Calculated properties

HSE06 hybrid DFT run on orthorhombic GaMg2N4Sb (Pmn2_1) finished: cell volume per atom = 12.8 Å³ per atom
HSE06 hybrid DFT run on stannite Cu2ZnSiTe4 (I-42m) finished: calculated bandgap = 1.12 eV [observed: band gap = 1.47 eV (tetragonal)]
r²SCAN+rVV10 run on Ba3Sr3Bi2N2 (P63/mmc) finished: shear modulus of elasticity = 32 GPa, Young's modulus = 75 GPa
r²SCAN+rVV10 run on orthorhombic Al2K3O12P3 (Pna2_1) finished: crystallographic density D_x = 2.51 g/cm3, ΔE vs. competing phases = 7 meV atom⁻¹, cohesive energy = 5.50 eV atom⁻¹
r²SCAN+rVV10 run on tetragonal CdSiP2 (cadmium silicon diphosphide) (I-42d) finished: shear modulus of elasticity = 42 GPa, Young's modulus = 109 GPa
r²SCANh run on PbSb2O6-type strontium metaantimonate finished: calculated bandgap = 4.73 eV [observed: band gap = 5.0 eV (powder, optical)]
r²SCAN+rVV10 run on cubic GeP4Sr4 (P-43n) finished: r2SCAN phonon thermal conductivity in the a direction at 300 K from Boltzmann transport theory = 3.41 W/(m K), component of the lattice thermal conductivity tensor along b at 300 K (DFT-r2SCAN, BTE) = 3.41 W/(m K), lattice thermal conductivity κ_L in the c direction at 300 K from the phonon BTE with the r2SCAN functional = 3.41 W/(m K), phonon MFP at 50% of cumulative κ_L at 300 K from the Boltzmann transport equation with r2SCAN = 138.1 nm, isotope-pure κ_ph at T = 300 K, averaged over directions (BTE, r2SCAN) = 3.41 W/(m K), four-phonon contribution to the total scattering rate of heat-carrying phonons at 300 K (BTE, r2SCAN) = 3.0 %
G₀W₀@r²SCAN run on Ba4SrBi3O12 (Im-3m) finished: quasiparticle band narrowing at the Fermi energy (G₀W₀ on top of r²SCAN) = -15 %, occupied quasiparticle bandwidth from one-shot GW on r2SCAN = 1.23 eV, Fermi-level renormalisation factor Z from single-shot GW on r²SCAN = 0.619
r2SCAN meta-GGA run on monoclinic AuBaMg11 (111) (C2/m) finished: electron work function = 3.35 eV
G0W0 with spin-orbit coupling run on tetragonal HgLi2Se4Sn (I-42m) finished: calculated bandgap = 2.03 eV [observed: HgLi2Se4Sn (Pmn21): band gap = 1.93 eV (single crystal)]
r2SCAN meta-GGA run on Zn5TeSe4 (I-4m2) finished: r2SCAN phonon thermal conductivity in the a direction at 300 K from Boltzmann transport theory = 12.83 W/(m K), component of the lattice thermal conductivity tensor along b at 300 K (DFT-r2SCAN, BTE) = 12.83 W/(m K), lattice thermal conductivity κ_L in the c direction at 300 K from the phonon BTE with the r2SCAN functional = 8.66 W/(m K), phonon MFP at 50% of cumulative κ_L at 300 K from the Boltzmann transport equation with r2SCAN = 107.3 nm, isotope-pure κ_ph at T = 300 K, averaged over directions (BTE, r2SCAN) = 11.93 W/(m K), four-phonon contribution to the total scattering rate of heat-carrying phonons at 300 K (BTE, r2SCAN) = 16.0 %
HSE06 hybrid DFT run on monoclinic Cu2SSe3SiZn (Cm) finished: calculated bandgap = 1.78 eV
r²SCAN+U run on monoclinic O5TaW (C2/c) (remark: without LO-TO splitting) finished: highest Γ-point phonon frequency = 956 cm^-1
HSE06 hybrid DFT run on monoclinic KN7O2Si6 (Cm) finished: cell volume per atom = 11.9 Å³ per atom
r²SCAN+rVV10 run on hexagonal B4Na3O12Y3 (P6_3mc) finished: bulk modulus B = 82 GPa
r2SCAN meta-GGA run on Na6PdF8 (Fm-3m), (211) surface finished: E_surf = 0.64 J m-2